DFT results

We ran DFT-PBE on Li2AgAuPd2O4 (Pmm2) (+2% biaxial strain in the (100) plane, other dimensions held) (remark: doubtful: the gap is so narrow that the bands may be inverted) and found that its electron band mass is 0.75 m₀. We ran SevenNet-0 (machine-learned potential) on MnO (P42/mmc) (remark: not the ground state) and found that its cell volume per atom is 13.5 Å³/atom. As measured, MnO (Fm-3m) has a volume of 10.97 Å³/atom (diffraction). We ran vdW-DF-C09 on Sc$_{2}$AgGeN$_{4}$ (P$\bar{6}$m2, #187) (remark: doubtful) and found that its DOS within ~0.2 eV of E$_{F}$ is 0.204 states/eV per atom. When trigonal Te (P3$_{2}$21, #154) (under uniaxial strain of +1.6% in the [11$\bar{2}$0] direction) is calculated with PET-OMat-S (machine-learned potential) (remark: doubtful: it relaxed to a cell whose proportions differ from the given one's by over 8%), the energy relative to the unstrained structure is 0.305 meV/atom and the uniaxial stress σ (positive in tension) is 0.158 GPa. When Ba$_{2}$RuNbO$_{6}$ (P4/mmm, #123) is calculated with DFT-PBE, the net spin moment is 0.13 μB/atom. We ran DFT-r2SCAN on Co2Re2O7 (R-3m) and found that its maximum local spin moment is 2.730 Bohr magnetons. When VMn2Sn (Ama2) is calculated with DFT-r2SCAN (remark: doubtful: it includes the strain energy of another functional's geometry), the heat of formation is 0.02 eV per atom. When NbZrCN (P4/mmm, #123) (under uniaxial strain of -1.5% in the [100] direction) is calculated with DFT-PBEsol, the N(E$_{F}$) is 0.351 states/eV per atom, the average electron speed at the Fermi level is 7.874 10⁵ m/s, the energy relative to the unstrained structure is 3.616 meV/atom and the uniaxial stress σ (positive in tension) is -6.703 GPa. When Sc$_{2}$GaN$_{3}$ (P$\bar{3}$m1, #164) ((0001) plane strained biaxially by -1.2%) is calculated with DFT-PBEsol, the electron band mass is 0.37 m₀. We ran PET-OMat-S (machine-learned potential) on HfTi3Si4 (Pm) (-0.5% biaxial strain in the (001) plane) and found that its cell volume per atom is 15.5 Å³/atom. When Cd$_{3}$B$_{2}$Ge$_{3}$C$_{2}$ (P$\bar{6}$m2, #187) (at 3 gigapascals) is calculated with DFT-r2SCAN, the cell length a is 3.576 Å, the cell parameter along the c axis is 13.69 Å, the density is 6.580 g cm⁻³, the average nearest-neighbor distance is 2.181 Å, the min. B–1NN distance is 2.162 Å and the distance from B to its farthest first-shell neighbor is 2.162 Å. When VNbO4 (Cmmm) is calculated with LDA (VWN), the DOS within ~0.2 eV of E$_{F}$ is 0.628 states/eV per atom, the spin polarization near the Fermi level is 82.69 % and the maximum local spin moment is 1.379 Bohr magnetons.